rock-salt NaF (Fm-3m) by optB88-vdW => zone-center transverse-optic mode frequency ωTO 254 cm-1; vs lab value: zone-centre TO phonon 244 cm⁻¹ (cubic)
1:2 ordered perovskite barium magnesium niobate by DFT-PBE => volume per atom 14 Å3/atom; vs lab value: volume 13.65 Å³/atom (diffraction)
A15 Nb3Ir by vdW-DF2 => speed of sound for longitudinal waves 5.37 km s⁻¹, shear-wave speed 2.85 km s⁻¹, Debye temperature (ΘD) 355 K; vs lab value: Debye temperature 377 K (A15)
CeVO4 (I41/amd) by DFT-HSE06 => B0 117 GPa; vs lab value: bulk modulus 125 GPa (zircon, powder, 300 K, high-pressure synchrotron XRD)
rock-salt PbSe (Fm-3m) by optB86b-vdW => single-crystal elastic constant C33 134 GPa, single-crystal elastic constant C44 16.5 GPa, single-crystal elastic constant C66 16.5 GPa; vs lab value: C44 16 GPa (cubic)
wolframite-type magnesium tungstate (No. 13) by r2SCAN+rVV10 => unit-cell edge length a 4.668 Å, unit-cell edge length b 5.666 Å, c lattice constant 4.910 Å, ∠(a, c) 90.44 deg; vs lab value: a = 4.689, b = 5.675, c = 4.929 Å (on the paper's own axes)
fluorite-type LuH2 (Fm-3m) by LAK => volume per atom 11 Å3/atom; vs lab value: volume 10.62 Å³/atom (diffraction)
LuAg2 (No. 139) by DFT-r2SCAN => cohesive energy 3.65 eV per atom
C54 titanium disilicide (No. 70) by r2SCAN+rVV10 => unit-cell edge length a 4.769 Å, unit-cell edge length b 8.210 Å, c lattice constant 8.513 Å; vs lab value: a = 4.8, b = 8.268, c = 8.552 Å (diffraction, on the paper's own axes)
hübnerite (manganese tungstate) by BEEF-vdW => formation enthalpy -2.0 eV per atom; vs lab value: formation enthalpy -1305 kJ/mol (powder, 298.15 K)
ScOs2 (No. 194) by LAK => formation enthalpy -0.5 eV per atom
langbeinite thallium cadmium sulfate by optB86b-vdW => modulus of elasticity in shear (isotropic) 20.4 GPa, polycrystalline elastic modulus E 51.4 GPa, Poisson's ratio (polycrystalline average) 0.263, single-crystal elastic constant C11 65.4 GPa, single-crystal elastic constant C12 21.6 GPa, single-crystal elastic constant C13 21.6 GPa; vs lab value: C11 78 GPa (I (cubic), single crystal, Brillouin scattering), C12 30.6 GPa (I (cubic), single crystal, Brillouin scattering)
Pb2MnO4 (P-421c) by PBE+U => formation enthalpy -1.5 eV per atom
Bi2ZnB2O7 (Pba2) by revPBE => static εr 25; vs lab value: static permittivity 36.8 (orthorhombic, single crystal, 298 K, component eps11, constant stress)
3C-silicon carbide, structure relaxed with r2SCAN+D4 by DFT-r2SCAN (remark: of the electrons alone, at long wavelengths) => refractive index n 2.55, double refraction 0.000; vs lab value: refractive index 2.7 (3C, 300 K); SiC (moissanite, P63mc): size of the birefringence 0.043 (synthetic)
monazite europium phosphate by r2SCAN+D4 => formation enthalpy -3.0 eV per atom; vs lab value: formation enthalpy -1870 kJ/mol (powder, 298 K, oxide melt solution calorimetry)